Compound & Space group & Case & expt. & Method & Remark & Result \\
\hline
TiNbSi$_4$ & F222, orthorhombic & (110) surface plane, d$_{slab}$ = 6.2 Å & - & r2SCAN+SOC & - & work function 4.20 eV \\
Pt$_2$Rh & P$\bar{3}$m1, trigonal & (0001) surface plane, d$_{slab}$ = 6.8 Å & - & WC & - & average DOS within approximately ±0.2 eV of the Fermi level 2.213 states/eV per atom \\
FeMoAs2 & Pmn21 & (100) surface, 8.4 Å film & - & PBE & - & net magnetic moment μ 0.61 μB per atom \\
BiSbSe$_2$Te & - & I on the Te site in a sheet, 25% I substitution & - & PBE+D3 & doubtful & net spin magnetization integrated over the cell 0.043 μ_B; largest on-site spin moment 0.007 μ_B \\
Ga$_2$AlAs$_3$ & Imm2, orthorhombic & (010) surface plane, d$_{slab}$ = 18.1 Å & - & LDA & doubtful: it includes the strain energy of another functional's geometry & specific surface energy 0.78 J m-2 \\
NbMo$_3$Te$_8$ & Pm, monoclinic & - & - & r2SCAN+D3(BJ)-ATM & - & average DOS within approximately ±0.4 eV of the Fermi level 0.306 states/eV per atom \\
NiZnSn$_8$ & C222, orthorhombic & (100) surface plane, d$_{slab}$ = 9.7 Å & - & PBE & - & specific surface energy 0.50 J m-2 \\
CsCl-type IrAl & - & - & formation enthalpy = -185.5 kJ/mol (powder, direct synthesis calorimetry) & PBE & doubtful: it includes the strain energy of another functional's geometry & ΔE$_f$ -0.94 eV/atom \\